DFT results

At the PBEsol level, zirconium tungsten silicide (ZrWSi) (Ima2, no. 46) shows a volume of 16 Å³ per atom.
At the PET-OMat-S (machine-learned potential) level, Li2TaNbO6 (R3) shows a volume of 11 Å³ per atom.
According to PBEsol, Li4TaBiV2O12 (R3, no. 146) has a volume of 10 Å³ per atom.
According to MACE-MPA-0 (machine-learned potential), NiAgCu2 intermetallic (P-3m1, no. 164) has a volume of 13 Å³ per atom.
At the PBE level, Al4As2PSb (Pm, no. 6) shows a volume of 24 Å³ per atom.
At the LDA level, TlSe-type thallium indium telluride shows a volume of 30 Å³ per atom. As measured, it has a volume of 32.28 Å³/atom (diffraction).
At the PBE level, PtNiAl2 (Pmn21) shows a volume of 14 Å³ per atom.
According to PBE, SiGe (R-3m) has a volume of 22 Å³ per atom.
According to SevenNet-l3i5+D3(BJ) (machine-learned potential), PbSi5C6 (P31m, no. 157) has a volume of 11 Å³ per atom.
At the PET-MAD-S 1.6 (machine-learned potential) level, BaZn2P2 (I4/mmm) shows a volume of 21 Å³ per atom. In the lab, it shows a volume of 21.37 Å³/atom (diffraction).
According to LDA, strontium zinc oxysulfide (SrZnOS) (Cmcm, no. 63) has a volume of 17 Å³ per atom.
According to PBE, lutetium gallium aluminum oxide (LuGaAl6O12) (R3, no. 146) has a volume of 9 Å³ per atom.
According to PET-OMat-S (machine-learned potential), cooperite (platinum monosulfide) has a volume of 19 Å³ per atom. Experiment gives it a volume of 18.36 Å³/atom (diffraction).
According to Tersoff (force field), SiC3 (Cm, no. 8) has a volume of 9 Å³ per atom.
At the PBE level, TiNbO4 (I-4m2) shows a volume of 13 Å³ per atom.
At the PBE level, ScInCd2Al2O8 (Pm) shows a volume of 12 Å³ per atom.
At the PET-OMAD-S (machine-learned potential) level, palladium nickel germanide (PdNiGe) (P4/nmm, no. 129) shows a volume of 13 Å³ per atom.
At the PBE level, cubic perovskite CsHgF3 (Pm-3m) shows a volume of 20 Å³ per atom. In the lab, it shows a volume of 19.09 Å³/atom (diffraction).
At the PBE+D3(BJ) level, Bi4SeS4Te (Cm, no. 8) shows a volume of 27 Å³ per atom.
At the PBEsol level, Y2Ga4ScAlN8 (P3m1, no. 156) shows a volume of 13 Å³ per atom.
According to SevenNet-0+D3(BJ) (machine-learned potential), In2SeS (R3m, no. 160) has a volume of 28 Å³ per atom.
According to PET-OMat-S (machine-learned potential), Co2Ge (Pnma) has a volume of 12 Å³ per atom.
According to SevenNet-0 (machine-learned potential), lanthanum yttrium tantalum oxide (LaYTa2O8) (Cm, no. 8) has a volume of 16 Å³ per atom.
According to PBE, LiGaS2 (I-42d) has a volume of 21 Å³ per atom. Experiment gives LiGaS2 (Pna21) a volume of 20.01 Å³/atom (diffraction).
At the SevenNet-l3i5 (machine-learned potential) level, La2OSe2 (Pnma, no. 62) shows a volume of 26 Å³ per atom.
At the PET-OMat-S (machine-learned potential) level, elpasolite Cs2KScCl6 shows a volume of 34 Å³ per atom.
According to WC, metallic lithium (Li) (R-3m, no. 166) has a volume of 20 Å³ per atom. When Li (Im-3m) is measured, the volume is 21.05 Å³/atom (20 K, diffraction).
At the PET-MAD-S 1.6 (machine-learned potential) level, CuGaAsBr (R3m, no. 160) shows a volume of 23 Å³ per atom.
At the PBE level, LaB2C2 (P4/mbm, no. 127) shows a volume of 12 Å³ per atom. In experiments on it, the volume is 11.55 Å³/atom (diffraction).
According to PBEsol, Li2AuGa intermetallic (F-43m, no. 216) has a volume of 15 Å³ per atom. Measurements on it find a volume of 14.81 Å³/atom (diffraction).
At the PBEsol level, Ti2SiGe (C2/m, no. 12) shows a volume of 15 Å³ per atom.
According to PBEsol, Zr3CN2 (Immm, no. 71) has a volume of 12 Å³ per atom.